Simulation summary

r²SCAN+U, of the electrons alone, at long wavelengths predicts that rhombohedral CuScO₂ has a Δn of 0.142 and a refractive index (RI) of 2.240.
HSE06 hybrid DFT predicts that GeO2 (P-31m) has a theoretical minimum direct energy gap of 3.21 eV, a crystallographic density Dx of 6.37 g/cm3 and an energy relative to competing phases of 128 meV per atom. When GeO2 (phase not stated) is measured, the density is 4.25 g/cm³. When GeO2 (rutile, P42/mnm) is measured, the band gap is 4.68 eV (10 K, optical absorption).
linear response in r²SCAN gives orthorhombic Mo₃C₂ (#70) an electron-phonon coupling strength of 1.15.
Boltzmann equation in r²SCAN gives tetragonal CuHgZnGaTe₄ (#82) (temperature: 300) a direction-averaged lattice contribution to the thermal conductivity at 300 K from Boltzmann transport theory at the r2SCAN level of 2.62 W/mK, a smallest eigenvalue of the κL tensor at 300 K (r2SCAN-BTE) of 2.33 W/mK, a lattice thermal conductivity anisotropy ratio κ_max/κ_min at 300 K (BTE, r2SCAN) of 1.19, a ⟨Γ/ω⟩ (phonon BTE, r2SCAN, 300 K) of 2.09 % and a fractional contribution of intermode tunnelling to κph at T = 300 K from the phonon Boltzmann equation in r2SCAN of 2.85 %.
r²SCAN+U gives Dy2AlVO6 (P21/c) a crystallographic density Dx of 7.75 g/cm3 and an energy relative to competing phases of 8 meV per atom.
Boltzmann equation in r²SCAN+U predicts that layered LiCrO2 (R-3m) (temperature: 300) has an average phonon linewidth-to-frequency ratio at 300 K from the Boltzmann transport equation with r2SCAN+U of 2.37 % and a wave-like tunneling fraction of the lattice thermal conductivity at 300 K from the Boltzmann transport equation with r2SCAN+U of 1.58 %.
HSEsol predicts that orthorhombic AuSi₂P₃ (#44) has a volume of 19 A^3/atom.
r2SCAN meta-GGA gives the (0 0 1) surface plane of tetragonal Sc₅GeTe₄ (#87) a specific surface energy of 0.4 J m-2.
HSE06 hybrid DFT gives cubic MnIn₂O₄ (#227) (temperature: 300) (remark: without scattering by spins) a κph at 300 K along the most thermally conductive direction, from the BTE at the HSE06 level of 19.18 W/mK, a direction-averaged LTC in the isotopically pure limit at 300 K (phonon BTE at the HSE06 level) of 19.19 W/mK, an aa component of the lattice thermal conductivity tensor at 300 K (phonon Boltzmann equation, DFT-HSE06) of 19.18 W/mK, a HSE06 phonon thermal conductivity in the b direction at 300 K from Boltzmann transport theory of 19.18 W/mK and a phonon thermal conductivity along c at 300 K from Boltzmann transport calculations with the HSE06 hybrid functional of 19.18 W/mK.
r2SCAN meta-GGA predicts that cubic VCoAs (#216) has a √⟨v_F²⟩ of 1.95 10⁵ m/s, a plasma frequency for light polarized along a of 2.34 eV, a ħω_p,b of 2.34 eV and an ωp,c of 2.34 eV.
r2SCAN meta-GGA predicts that RhPt (R-3m) has a shear elastic modulus of 111 GPa and a Young's modulus of elasticity of 295 GPa.
r2SCAN meta-GGA predicts that hexagonal Cu₃Al (#194) has a magnetic moment per atom of 0.0 μ_B/atom.
B3LYP predicts that rhombohedral CaGe₃Se₄ (#146) has a high-frequency dielectric constant of 8.37, a wavenumber of the lowest optical phonon at the Γ point of 60 cm⁻¹ and a highest phonon frequency at Γ with the non-analytical term correction of 219 cm⁻¹.
r²SCAN+U predicts that monoclinic WMoO₆ (#7) has a bulk modulus B of 38 GPa.
r²SCAN+rVV10 predicts that the (1 0 0) surface plane of cubic HfOsTe (#216) has an E_vac − EF of 3.7 eV.
r²SCAN+U predicts that tetragonal Zn₄MnO₅ (#119) has a crystallographic density Dx of 5.46 g/cm3 and an energy relative to competing phases of 10 meV per atom.